Calculated properties

Task: estimate the PBE+U result for Na2MnTiF8 [I-4].
Answer: total magnetic moment per atom 0.42 μB per atom

Task: estimate the r²SCAN result for orthorhombic B2 Fe1 [Pnma] (ε_biax = +1% in the (010) plane).
Answer: lowest Γ-point phonon frequency excluding acoustic modes (imaginary reported as negative) 244.1 1/cm

Q: What does r²SCAN give for tetragonal GeO2 (ε_biax = +1.6% in the (001) plane)?
A: The mean atomic volume is 9.5 A^3/atom.
In the lab, unstrained GeO2 (P42/mnm) shows a volume of 9.22 Å³/atom (diffraction).

Q: What does TPSS give for orthorhombic Ca1 Ni5 Sr1 Zn5 [Cmm2] (uniaxial strain ε = +1.5% along [100])?
A: The electronic density of states near the Fermi level (within about 0.4 eV) is 0.544 states/eV per atom, the strain energy per atom is 0.028 meV atom⁻¹ and the longitudinal stress in uniaxial tension (+) or compression (−) is 1.671 GPa.

Task: estimate the SevenNet-l3i5 (machine-learned potential) result for cubic As1 Cu1 Zn1 [F-43m].
Answer: single-crystal elastic constant C11 73.98 GPa, single-crystal elastic constant C12 73.98 GPa and single-crystal elastic constant C44 17.95 GPa

Q: What does PBE0@PBE give for orthorhombic O5 Ta2 [Cmmm] (uniaxial strain ε = +0.75% along [010])?
A: The calculated E_gap is 4.67 eV.
As measured, unstrained O5 Ta2 (phase not stated) has a band gap of 3.85 eV (crystalline).

Task: estimate the DFT-LDA result for monoclinic Ga1 In5 N6 [Cm] (uniaxial strain ε = -0.8% along [001]).
Answer: mean atomic volume 14.2 A^3/atom

Task: estimate the r²SCAN result for monoclinic Co1 F1 O3 Te1 [P21/c].
Answer: total magnetic moment per atom 0.00 μB per atom

Q: What does rigid-ion Morse (force field) give for Sr2TiSnO6 [I4/m] (+1.6% uniaxial strain along [100]) (remark: doubtful: this method may have relaxed the cell to another structure than the given one; without LO-TO splitting)?
A: The ω_max(Γ) is 862 1/cm.

Q: What does r²SCAN+rVV10 give for orthorhombic Ge2 O6 Ti1 [C222]?
A: The calculated E_gap is 4.75 eV.

Q: What does GGA-PBE give for a sheet of Hf2VSe6 (-1% biaxial strain in its plane)?
A: The average nearest-neighbor distance ⟨dNN⟩ is 2.597 angstrom, the thickness t measured between outermost atomic centres is 3.256 angstrom, the minimum first-shell distance around V is 2.552 angstrom and the longest V–neighbour distance in the first coordination sphere is 2.560 angstrom.

Task: estimate the r²SCAN result for a 2D sheet of ordered ZrS1.5Se0.5 (with the lattice vectors of Sn2S3Se).
Answer: me* 0.50 m_0

Task: estimate the GGA-PBE result for rhombohedral C1 Mg2 O6 Si1 [R32].
Answer: hole eff. mass (directional harmonic avg.) 3.640 m_0

Task: estimate the GGA-PBE result for monoclinic Be3 O3 Se1 Zn1 [Pm].
Answer: me* 0.38 m_0

Q: What does revPBE give for LiInW2O8 [C2/c] (+1.5% shear strain between [100] and [010])?
A: The calculated direct gap Eg,dir is 3.240 eV.

Task: estimate the GGA-PBEsol result for Si3Ge2Sn [Imm2].
Answer: Debye temperature from elastic constants 388.2 K

Task: estimate the GGA-PBEsol result for tetragonal ordered InP0.8Sb0.2 [I-4m2].
Answer: mean atomic volume 27.1 A^3/atom

Task: estimate the GGA-PBEsol result for tetragonal ordered Hf0.5Ti0.5Se2 [I41/amd].
Answer: volumetric mass density 5.979 g/cm³, average nearest-neighbor distance ⟨dNN⟩ 2.387 angstrom, a 8.812 angstrom, lattice constant c 7.757 angstrom and Se-site bond distance averaged over the first neighbor shell 2.327 angstrom

Q: What does PBE+D3(BJ) give for monoclinic In1 S1 [C2/m]?
A: The hole eff. mass (directional harmonic avg.) is 0.303 m_0.

Task: estimate the PBE+D3(BJ) result for trigonal I1 Nb1 P1 [P3m1].
Answer: a 3.526 angstrom, lattice constant c 6.087 angstrom, volumetric mass density 6.354 g/cm³ and average nearest-neighbor distance ⟨dNN⟩ 2.606 angstrom

Task: estimate the GGA-PBEsol result for hexagonal C1 Ta1 [P-6m2] (with the lattice vectors of WC).
Answer: N(EF) 0.661 states/eV per atom and average band velocity magnitude at EF 4.516 10⁵ m/s

Q: What does GGA-PBE give for rhombohedral Al1 As1 N1 P1 [R3m]?
A: The calculated E_gap is 0.18 eV.

Task: estimate the r²SCAN result for orthorhombic Co1 Cs1 F7 Hf1 [Cmcm].
Answer: total magnetic moment per atom 0.30 μB per atom

Task: estimate the GGA-PBE result for Hf3ZrO8 [P-4m2] (+2.4% biaxial strain in the (001) plane, other dimensions held) (remark: doubtful).
Answer: hole eff. mass (directional harmonic avg.) 1.422 m_0